First-principles data

Task: estimate the r2SCAN result for Bi2C3Hf2HgZr2 (P-3m1).
Answer: volume 19.3 Å³/atom

Task: estimate the r2SCAN result for O5V2 (P-4m2).
Answer: electronic permittivity behind the polarons 5.87, static permittivity behind the polarons 36.5 and mean energy of the longitudinal polar phonons 85 meV

Task: estimate the r2SCAN result for the K2O3Pb2(301) surface (I2_13).
Answer: semilocal ionisation energy 3.08 eV and semilocal electron affinity 1.04 eV

Q: What does r2SCAN give for B4CaO7 (Pnma)?
A: The electronic permittivity by r2SCAN is 3.03.

Task: estimate the r2SCAN+rVV10 result for Ba2CsF13LiN3Th4 (Cmmm).
Answer: net magnetic moment 0.00 μB/atom

Q: What does r2SCAN give for Pd2PtAl6 (P-3m1)?
A: The net magnetic moment is 0.00 μB/atom.

Task: estimate the r2SCAN result for MgHf7S12 (C2) (no spin).
Answer: density 6.88 g/cm³, cohesive energy 5.82 eV/atom and states at Fermi level 0.334 per eV per atom

Q: What does r2SCAN+rVV10 give for the H interstitial in zincblende InSb (F-43m)?
A: The binding energy of one added H atom is -1.58 eV, the volume that one added H atom takes up is 25.7 Å³ and the change of the cell's net moment with one H atom added is 0.00 μB.

Q: What does r2SCAN+rVV10 give for Na2Sr4Zn5Si5 (R3m)?
A: The volume is 22.9 Å³/atom.

Q: What does r2SCAN give for Cu3Mg2Rh (P6_3/mmc)?
A: The density is 6.57 g/cm³, the energy above competing phases is 39 meV/atom, the cohesive energy is 3.62 eV/atom and the states at Fermi level is 0.48 per eV per atom.

Q: What does r2SCAN+rVV10 give for Ba3Sr2Sn4O13 (Cmcm)?
A: The shear modulus is 88 GPa and the Young's modulus is 221 GPa.

Task: estimate the r2SCAN result for the (10-10) surface of Nb2SiC (P63/mmc).
Answer: work function 4.08 eV

Q: What does a hydrogen-like model (on r2SCAN+rVV10's band mass) give for the H interstitial in Be4PoSe3 (Pmn2_1) (remark: a hydrogen-like estimate)?
A: The defect's acceptor level, above the valence-band top is 0.06 eV and the defect's deepest level, from the nearer band edge is 0.06 eV.

Q: What does r2SCAN give for the (111) surface of PtHg2 (P4/mmm)?
A: The surface energy is 0.71 J/m2.

Q: What does a learned potential, on slabs that it relaxed and DFT didn't give for INi4Si4Sm3 (I-4m2)?
A: The mean surface energy of the equilibrium shape, from slabs that a learned potential relaxed and DFT didn't is 0.90 J/m², the share of the equilibrium shape on its main form of face, from slabs that a learned potential relaxed and DFT didn't is 54 %, the flatness of the equilibrium shape, from slabs that a learned potential relaxed and DFT didn't is 2.72, the elongation of the equilibrium shape, from slabs that a learned potential relaxed and DFT didn't is 1 and the sphericity of the equilibrium shape, from slabs that a learned potential relaxed and DFT didn't is 0.79.

Task: estimate the r2SCAN result for the (001) surface of α-ZnP2 (P43212).
Answer: ionization energy 5.16 eV

Task: estimate the r2SCAN+rVV10 result for Ba2In2Se5 (C2/c).
Answer: formation energy -1.47 eV/atom

Q: What does r2SCAN give for the CuLaS2(001) surface (P2_1/c)?
A: The surface energy is 0.61 J/m2.

Task: estimate the r2SCAN result for GeO5Tm2 (Pnma).
Answer: density 8.17 g/cm³ and energy above competing phases 11 meV/atom

Task: estimate the r2SCAN+rVV10 result for PbIF (P4/nmm).
Answer: volume 26.3 Å³/atom
In the lab, it shows a volume of 26.33 Å³/atom (293 K, diffraction).

Q: What does HSE06 give for ZnMoO2F4 (Pmn21)?
A: The calculated band gap is 1.42 eV.

Task: estimate the r2SCAN result for Al5Co2Zr (I4/mmm).
Answer: volume 14.3 Å³/atom

Q: What does r2SCAN give for In3Pd (I-4)?
A: The shear modulus is 12 GPa and the Young's modulus is 34 GPa.

Task: estimate the r2SCAN+rVV10 result for the BO4Pa(010) surface (Amm2).
Answer: ionization energy 7.36 eV

Q: What does RPBE give for the Al3Mg2Ru4(001) surface (I4/mmm)?
A: The adsorption energy of N by RPBE is 0.22 eV.

Task: estimate the r2SCAN result for B2O5Th (P3_121).
Answer: net magnetic moment 0.00 μB/atom

Q: What does r2SCAN give for AsGe8Sb2Te5Zr8 (P1)?
A: The density is 7.30 g/cm³, the energy above competing phases is 49 meV/atom, the cohesive energy is 4.78 eV/atom and the states at Fermi level is 0.28 per eV per atom.

Task: estimate the r2SCAN+rVV10 result for the CsN5Zr4(100) surface (Cmmm).
Answer: surface energy 1.24 J/m2

Task: estimate the r2SCAN+rVV10 result for In2V3Cl8 (P63/mmc).
Answer: formation energy -1.49 eV/atom

Q: What does r2SCAN give for the PdScSi(210) surface (Pnma)?
A: The work function is 4.35 eV.

Q: What does HSE06 give for AlBa12Ga3O24Te2 (Cmmm)?
A: The calculated band gap is 3.67 eV.

Q: What does HSEsol give for In14MgO24Tc (P-1) (remark: the magnetic order is undecided)?
A: The largest atomic moment is 1.78 μB, the magnetisation is 0.07 T and the lead of parallel spins over the best other order is 0.0 meV per magnetic atom.